DFT results

| crystal | symmetry | case | functional | remark | average volume per atom [Å³/atom] | measured |
|---|---|---|---|---|---|---|
| ordered Sn0.25Ge0.75S | Pmmm | - | PBEsol | - | 20.2 | - |
| CsRbHgTe | P4222 | - | PET-OMAD-S (machine-learned potential) | - | 40.3 | - |
| ordered Ba0.5Sr0.5MgZnN2 | Amm2 | - | r2SCAN | - | 17.5 | - |
| CdSn2Se3 | Immm | - | PBEsol | - | 25.1 | - |
| AuGe4 | Ccce | - | MS-PBEl | - | 18.7 | - |
| CoTa2Ge2 | C2/m | - | PBEsol | - | 14.8 | - |
| CuAgC4N6 | Amm2 | (001) in-plane biaxial strain of +1% | PET-OMat-S (machine-learned potential) | doubtful: it relaxed to a cell whose proportions differ from the given one's by over 8% | 18.3 | - |
| ordered ScTe0.5S0.5 | R3m | - | r2SCAN | - | 21.2 | - |
| C15H7Cl2N4O2 | P21/c | at 2 GPa | HSE06+D3(BJ) | doubtful: the cell isn't fully relaxed | 10.4 | C15H7Cl2N4O2 (P21/c) at ambient pressure: volume = 11.85 Å³/atom (293 K, diffraction) |
| C10H14O4Pt | P-1 | - | rVV10 | - | 9.2 | volume = 9.54 Å³/atom (200 K, diffraction) |
| pyrite-type MgTe2 | Pa-3 | - | LDA | - | 28.7 | volume = 28.89 Å³/atom (diffraction) |
| AgCu2Cl4 | P-42m | at 1 GPa | PBEsol | - | 21.7 | - |
| NaTiS2 | P-3m1 | at 10 GPa | SCAN+rVV10 | - | 16.0 | NaTiS2 (R-3m) at ambient pressure: volume = 17.87 Å³/atom (diffraction) |
| alpha-Ga4GeO8 | C2/m | uniaxially strained by +3% along [010] | MACE-MPA-0 (machine-learned potential) | - | 11.4 | unstrained Ga4GeO8 (C2/m): volume = 10.84 Å³/atom (diffraction) |
| AgInSn | C2/m | - | PBEsol | - | 24.1 | - |
| K2SnI6 | Fm-3m | - | PBEsol | - | 41.2 | - |
| ZnRhTe | F-43m | (110) in-plane biaxial strain of +1.2% | r2SCAN | - | 19.3 | - |
| ZrIr2Si | Cmcm | - | PET-OMat-S (machine-learned potential) | - | 15.7 | - |
| WO2 | Fm-3m | - | r2SCAN | - | 9.9 | WO2 (P21/c): volume = 11.09 Å³/atom (diffraction) |
| cubic perovskite AgNiF3 | - | - | HSE06 | - | 12.6 | - |
| epsilon-FeSi | - | - | r2SCAN | - | 10.7 | - |
| Mg4Sn3 | Immm | - | r2SCAN | - | 23.3 | - |
| In8PAs4Sb3 | R3m | - | r2SCAN | - | 30.6 | - |
| CaLaMg4Cu4 | P-1 | - | HSE12s | - | 22.3 | - |